Computed values

At the MS2 level, α-quartz SiO2 [P3121] (-2% biaxial strain in the (0001) plane) shows an E(ε) − E(0) of 3.646 meV atom⁻¹ and a mean in-plane stress (negative in compression) of -1.823 GPa. At the DFT-PBEsol level, Fe$_4$O$_5$ [Cmcm, orthorhombic] (remark: not the ground state) shows a max. atomic spin moment m$_s$ of 3.844 μB. According to DFT-PBEsol, an isolated sheet of indium(I) iodide (+0.8% biaxial strain in its plane) has an ionisation energy of 4.76 eV. According to SevenNet-l3i5 (machine-learned potential), CoPtNi$_2$Si$_4$ [Pm, monoclinic] (-1% uniaxial strain along [001]) has an E(ε) − E(0) of 0.309 meV atom⁻¹ and a σ (uniaxial, tension positive) of -0.787 GPa. At the DFT-PBEsol level, KBiZr2O6 [P4/mmm] shows a calculated band gap E$_g$ of 2.08 eV. At the SevenNet-l3i5 (machine-learned potential) level, body-centered cubic tungsten shows a speed of sound (longitudinal, polycrystalline) of 4.846 km/s, a transverse acoustic velocity v$_T$ in polycrystalline form of 2.192 km/s and a θ$_D$ from elastic constants of 290.8 K. When it is measured, the longitudinal speed of sound is 5.233 km/s (298 K), the transverse speed of sound is 2870 m/s (bcc) and the Debye temperature is 400 K (low-temperature value). According to DFT-PBEsol, half-Heusler YNiBi [F$\bar{4}$3m, cubic] has a formation energy of -0.73 eV/atom. At the PBE+D3(BJ) level, SrZrO$_2$I$_2$ [P4mm, tetragonal] shows a lowest zone-center optical phonon frequency (negative if imaginary) of -33.29 cm-1. According to DFT-PBE, WMo$_2$Si$_6$ [C222, orthorhombic] has a unit-cell parameter a of 4.620 Å, a unit cell dimension b of 7.996 Å, a lattice parameter c of 6.625 Å, a crystallographic density D$_x$ of 7.385 g/cm³, an average nearest-neighbor distance of 2.571 Å and a shortest Mo–neighbor distance in the first coordination shell of 2.579 Å. At the DFT-PBEsol level, orthorhombic nickel germanide (-0.8% biaxial strain in the (100) plane) shows a density of electronic states g(E) within roughly 0.2 eV on either side of the Fermi level of 0.292 states/eV per atom and a mean in-plane stress (negative in compression) of -1.732 GPa. According to DFT-PBE, C54 TiSi2 [Fddd] has a volume of 14.2 Å3/atom. Experiment gives it a volume of 14.14 Å³/atom (diffraction). At the DFT-PBE level, high-temperature clinoenstatite (MgSiO3) [C2/c] (+1% biaxial strain in the (010) plane) (remark: doubtful) shows a hole effective mass (harmonic mean over directions) of 2.829 mₑ. According to PBE+U, RbNiGaF$_6$ [Imma, orthorhombic] has a magnetization M of 0.00 Bohr magnetons per atom. According to DFT-PBE, Sr$_2$HfTiO$_6$ [Fm$\bar{3}$m, cubic] (-3.6% uniaxial strain along [001]) has an E(ε) − E(0) of 17.88 meV atom⁻¹ and a σ (uniaxial, tension positive) of -12.51 GPa. At the DFT-PBEsol level, Dy$_2$CF$_2$ [P$\bar{3}$m1, trigonal] shows a calculated band gap E$_g$ of 0.00 eV. According to PBE+D3(BJ), WMoSe3Te [P3m1] (-3% uniaxial strain along [1-100]) has a unit-cell parameter a of 3.264 Å, a lattice parameter c of 13.04 Å, a crystallographic density D$_x$ of 8.734 g/cm³, an average nearest-neighbor distance of 2.546 Å, a shortest W–neighbor distance in the first coordination shell of 2.517 Å and a d$_{max}$ from W to its first coordination shell of 2.714 Å. At the DFT-r2SCAN level, TiO2(B) [C2/m] (remark: doubtful: it includes the strain energy of another functional's geometry) shows a formation energy of -3.34 eV/atom. Measurements on TiO2 (P42/mnm) find a formation enthalpy of -943.9 kJ/mol (298 K, CODATA review of thermochemical data). According to DFT-PBE, SrCdZnAs$_2$ [P3m1, trigonal] (remark: without LO-TO splitting) has a highest-frequency Γ mode without LO–TO splitting of 176 cm-1. According to SevenNet-0 (machine-learned potential), TaSbF [P3m1, trigonal] (remark: doubtful: it includes the strain energy of another functional's geometry) has a formation energy of -0.90 eV/atom. At the PET-OMAD-S (machine-learned potential) level, Sb2AlAs3 [P3m1] shows a volume of 30.4 Å3/atom. According to rigid-ion Morse (force field), Ba$_2$ZrTiO$_6$ [Pmm2, orthorhombic] (-3% biaxial strain in the (001) plane) (remark: doubtful) has a volume of 13.3 Å3/atom. At the DFT-PBEsol level, LiMg$_6$MnO$_8$ [P4/mmm, tetragonal] (+2% biaxial strain in the (100) plane) shows a lattice parameter c of 8.567 Å, a crystallographic density D$_x$ of 3.671 g/cm³, an average nearest-neighbor distance of 2.034 Å, a shortest Li–neighbor distance in the first coordination shell of 2.071 Å, a d$_{max}$ from Li to its first coordination shell of 2.359 Å and a (100) out-of-plane strain of -1.310 %. At the DFT-r2SCAN level, InAlSn$_4$N$_2$ [P$\bar{6}$m2, hexagonal] (remark: doubtful) shows a density of states at the Fermi level of 0.287 states/eV per atom. At the SCAN level, C14 TiCr$_2$ [P6$_3$/mmc, hexagonal] shows a density of electronic states g(E) within roughly 0.4 eV on either side of the Fermi level of 0.715 states/eV per atom. According to DFT (LDA), Ga$_2$NP [R3m, rhombohedral] has a volume of 15.3 Å3/atom. According to DFT-r2SCAN, SrCr$_4$O$_9$ [Pmmn, orthorhombic] has a max. atomic spin moment m$_s$ of 2.180 μB. At the DFT-PBE level, β-iron monoboride [Pnma, orthorhombic] shows a magnetization M of 0.59 Bohr magnetons per atom. In experiments on it, the saturation moment per atom is 0.56 μB (extrapolated to 0 K). At the PW91 level, LaAgO$_2$ [P$\bar{6}$m2, hexagonal] (-4.5% biaxial strain in the (0001) plane, other dimensions held) (remark: doubtful: it includes the strain energy of another functional's geometry) shows an E(ε) − E(0) of 48.79 meV atom⁻¹. At the DFT-PBE level, PbGeSi$_4$ [P3m1, trigonal] shows a calculated band gap E$_g$ of 0.00 eV. At the DFT-PBEsol level, HgSbSe2 [R-3m] (on the lattice of NaSbSe2) shows a density of electronic states g(E) within roughly 0.2 eV on either side of the Fermi level of 0.488 states/eV per atom and a ⟨v$_F$⟩ of 7.105 10⁵ m/s. According to DFT-PBEsol, NbAg [P$\bar{6}$m2, hexagonal] has a calculated band gap E$_g$ of 0.00 eV. According to DFT-PBE, In3GaO6 [R3] has a volume of 12.3 Å3/atom.